DFT results

PdPb2 (I4/mmm) by optB88-vdW => V/N 25.5 Å^3/atom [experimental value: PdPb2 (I4/mcm): volume = 22.95 Å³/atom (diffraction)]
Zn2SO4 (P2/c), +0.75% (001) biaxial strain by PBE+D3(BJ) => unit-cell parameter a 5.559 Å, cell parameter along the b axis 4.436 Å, lattice parameter c 8.121 Å, ρ_calc 3.773 g/cm^3, nearest-neighbor distance averaged over all atoms 1.666 Å, minimum first-shell distance around O 1.477 Å
B2 CoGa (Pm-3m), -4.5% biaxial strain in the (001) plane by r²SCAN (remark: doubtful: differences from other cells or methods may come from unequal k-meshes, smearings or other settings) => lowest optical-branch frequency at the BZ center (negative for an imaginary mode) 246.6 cm⁻¹
NaAgHgO2 (I4mm), at 7.5 GPa by PBEsol => density of states N(E) averaged over approximately E_F ± 0.2 eV 0.128 states/eV per atom